DFT results

Q: What does r2SCAN give for PrMg3Ni (Cmmm) (remark: 4f moments left out)?
A: The net magnetic moment μ is 0.00 μB/atom.

Task: estimate the r2SCAN+U+rVV10 result for triclinic Ti5Pb5O14 (#1).
Answer: mass density 7.92 g/cm³ and energy relative to the most stable decomposition products 107 meV per atom

Q: What does HSE06 give for monoclinic Sn4TeS3 (#6)?
A: The calculated VBM–CBM gap is 0.72 eV.

Q: What does r2SCAN+rVV10 give for monoclinic LaAs2P3 (#11)?
A: The calculated VBM–CBM gap is 0.00 eV.

Q: What does r2SCAN give for the (001) surface of monoclinic AlIn8Sc7Se16 (#12) (remark: may be polar)?
A: The surface energy σ is 0.40 J m⁻².

Task: estimate the r2SCAN result for tetragonal Os2SrB2 (#139).
Answer: net magnetic moment μ 0.00 μB/atom

Task: estimate the r2SCAN result for trigonal Al2NbTi3 (#164).
Answer: G 68 GPa and Young modulus 174 GPa

Q: What does G₀W₀@r2SCAN (with r2SCAN's spin-orbit coupling added) give for stannite-type silver zinc tin sulfide?
A: The calculated minimum direct gap minus fundamental gap from G0W0 with spin-orbit coupling is 0.00 eV.

Q: What does r2SCAN+rVV10 give for the (11-22) surface of hexagonal Pb3CuZr5 (#193)?
A: The surface energy σ is 1.73 J m⁻².

Q: What does r2SCAN give for orthorhombic AlCuPu (#74)?
A: The average volume per atom is 18.1 Å^3/atom.

Task: estimate the r2SCAN+U result for rhombohedral V2Sr2BaO8 (#166).
Answer: average volume per atom 14.5 Å^3/atom

Task: estimate the HSE06 result for BaTiSi3O9 (P-6c2).
Answer: calculated minimum direct band gap 5.06 eV

Q: What does DD-r2SCANH with spin-orbit coupling give for Ga2GeO5 (Pnnm)?
A: The Eg^dir − Eg (DD-r2SCANH) is 0.00 eV.

Q: What does r2SCAN give for Ni2NbSn (Fm-3m)?
A: The net magnetic moment μ is 0.00 μB/atom.

Q: What does HSE06 give for a neutral O vacancy in Na2GeTeO6 (R3) (O-rich)?
A: The ΔEf is 2.66 eV.

Experiment gives In2S3 (I41/amd) a volume of 23.49 Å³/atom (293 K, diffraction).
Task: estimate the HSE06 result for In2S3 (I41/amd).
Answer: average volume per atom 24.0 Å^3/atom

Q: What does r2SCAN give for orthorhombic BaBeF4 (barium tetrafluoroberyllate) (#62)?
A: The Wulff shape elongation is 1.05, the ECS flatness is 1.078, the Wulff area fraction of the main facet family is 43 %, the area-averaged γ of the equilibrium crystal shape (ECS) is 0.46 J m⁻², the ΔEf (5 nm particle) is -3.889 eV per atom and the sphericity of the Wulff shape is 0.89.

Q: What does r2SCAN+rVV10 give for Sc2(SeO3)(SeO4)(TeO3) (P21/c)?
A: The bulk modulus K is 45 GPa.

Q: What does the study of doping limits (r2SCAN, against HSE06's band edges) give for cubic AlGa7P8 (#216)?
A: The depth of the n-type pinning level below the bottom of the conduction band is -0.17 eV and the EF − EV at the p-type doping limit is -0.44 eV.

Q: What does r2SCAN+rVV10 give for trigonal TiCrBr6 (#163)?
A: The bulk modulus K is 18 GPa.

Task: estimate the r2SCAN result for tetragonal Mo5Ge3 (#140).
Answer: E_form -0.10 eV per atom

Task: estimate the r2SCAN result for Si in dilute solid solution in rhombohedral VTa2C2 (#166).
Answer: solution energy of Si on the C site 2.39 eV, C-site substitutional solution enthalpy of Si at solute saturation 3.30 eV and change in supercell volume on replacing one carbon atom with silicon 9.7 Å3

Task: estimate the HSE06 with spin-orbit coupling result for chalcopyrite CuTlS2.
Answer: minimum direct gap minus fundamental gap from HSE06 with spin-orbit coupling 0.00 eV and HSE06 energy gap without minus with spin-orbit interaction -0.01 eV

Q: What does r2SCAN+rVV10 give for the (11-20) surface of rhombohedral SnIn2Te (#160)?
A: The surface energy σ is 0.41 J m⁻².